{"formula": "In2GaP3", "sg": "P-4m2", "xc": "HSE06", "calculated minimum vertical band gap [eV]": 1.587}
{"formula": "monoclinic Ti4SnS10", "sg": "No. 12", "case": "(001)-plane biaxial strain: +3.6%, cell clamped out of plane", "xc": "r2SCAN+D3(BJ)", "E(ε) − E(0) [meV per atom]": 15.71, "half-trace of the in-plane stress tensor (compression negative) [GPa]": 3.417}
{"formula": "trigonal Ga3PAs2", "sg": "No. 164", "case": "fixed In3PAs2 cell", "xc": "r²SCAN", "average nearest-neighbor distance ⟨dNN⟩ [angstrom]": 2.739, "mean Ga-site bond distance (CN = 6) [angstrom]": 2.815}
{"formula": "hexagonal CaAuAs", "sg": "No. 187", "xc": "r2SCAN+D3(BJ)", "remark": "doubtful: it includes the strain energy of another functional's geometry", "formation energy from the elements [eV atom⁻¹]": -0.96}
{"formula": "trigonal Ti3Co2NiSi3", "sg": "No. 156", "xc": "MACE-MPA-0 (machine-learned potential)", "lowest optical phonon frequency at Γ (imaginary shown as negative) [cm⁻¹]": 96.65}
{"formula": "rhombohedral Ti3NbCo4", "sg": "No. 166", "xc": "GGA-PBEsol", "volume per atom [Å^3/atom]": 12.9}
{"formula": "SmAg2Ge2", "sg": "I4/mmm", "case": "-1% biaxial strain in the (001) plane", "xc": "GGA-PBEsol", "near-Fermi-level density of states (DOS, window half-width ≈ 0.2 eV) [states/eV per atom]": 2.348, "spin polarization near EF [%]": 88.30, "maximum local spin moment [μ_B]": 5.409, "E(ε) − E(0) [meV per atom]": 1.697, "half-trace of the in-plane stress tensor (compression negative) [GPa]": -1.148}
{"formula": "orthorhombic Sr4InSi3", "sg": "No. 25", "xc": "LDA", "near-Fermi-level density of states (DOS, window half-width ≈ 0.2 eV) [states/eV per atom]": 0.324}
{"formula": "C4Cl4S3", "sg": "P-1", "case": "at 1 GPa", "xc": "B3PW91", "calculated minimum vertical band gap [eV]": 3.557}
{"formula": "orthorhombic PbCd2STe2", "sg": "No. 44", "xc": "HSE06", "calculated minimum vertical band gap [eV]": 1.904}
{"formula": "orthorhombic N2O", "sg": "No. 62", "xc": "HSE06+D3", "calculated band gap [eV]": 7.62}
{"formula": "orthorhombic B2NP", "sg": "No. 51", "xc": "rev-vdW-DF2", "formation energy from the elements [eV atom⁻¹]": -0.29}
{"formula": "Ru7Al", "sg": "Fm-3m", "case": "+6.75% shear strain between [110] and [001]", "xc": "GGA-PBEsol", "shearing stress [GPa]": 12.87}
{"formula": "monoclinic Mn2FePtNi8", "sg": "No. 8", "case": "-0.8% equibiaxial strain in (100)", "xc": "GGA-PBEsol", "longest Pt bond length in the first coordination shell [angstrom]": 2.556, "strain along the (100) plane normal [%]": 0.587}
{"formula": "triclinic C4H5NO4S", "sg": "No. 2", "case": "+2% equibiaxial strain in (100)", "experimental value": "C4H5NO4S (P-1): a = 6.331, b = 7.472, c = 7.715 Å (150 K, X-ray diffraction, on the paper's own axes)", "xc": "r2SCAN+D3(BJ)", "cell parameter a [angstrom]": 6.071, "unit cell dimension b [angstrom]": 7.537, "lattice parameter c [angstrom]": 7.772, "density ρ [g/cm^3]": 1.807, "average nearest-neighbor distance ⟨dNN⟩ [angstrom]": 1.205, "min. H–1NN distance [angstrom]": 1.050}
{"formula": "tetragonal SnSi4", "sg": "No. 119", "case": "-1% equibiaxial strain in (001)", "xc": "GGA-PBEsol", "volume per atom [Å^3/atom]": 22.3}